| crystal | symmetry | observed | method | volume [Å³ per atom] |
|---|---|---|---|---|
| SnGe2Se2Te | Cmc21 | - | PET-MAD-S 1.6 (machine-learned potential) | 28.4 |
| Sc3Zn7Ga2 | C2/m | - | r²SCAN | 16.4 |
| MgY2Rh3 | P-3m1 | - | GGA-PBEsol | 17.8 |
| Ba3SrAg4As2Sb2 | Cm | - | GGA-PBEsol | 27.9 |
| Cs3RbNa2As2 | P3m1 | - | MACE-MPA-0 (machine-learned potential) | 42.6 |
| Co2Al3 | P-3m1 | - | PET-OMat-S (machine-learned potential) | 13.7 |
| FrAlPo2 | C2/c | - | HSE06 | 46.1 |
| BeSe | P-3m1 | - | r2SCAN+D3(BJ) | 18.3 |
| Zr2ZnN | Cmcm | - | r²SCAN | 15.6 |
| Y2C3N6 | C2/m | - | OFR2 | 12.5 |
| Mg6ZrSc7 | Amm2 | - | r²SCAN | 23.6 |
| InCrO3 | R-3 | - | SevenNet-0 (machine-learned potential) | 11.7 |
| TiMoW4PtAl | Pm | - | GGA-PBEsol | 15.3 |
| Al3BAs4 | Cm | - | GAM | 21.2 |
| Au3Al3Se5S | Cm | - | HISS | 22.1 |
| CuInSe2 | P-4m2 | CuInSe2 (I-42d): volume 24.29 Å³/atom (diffraction) | PET-MAD-S 1.6 (machine-learned potential) | 24.6 |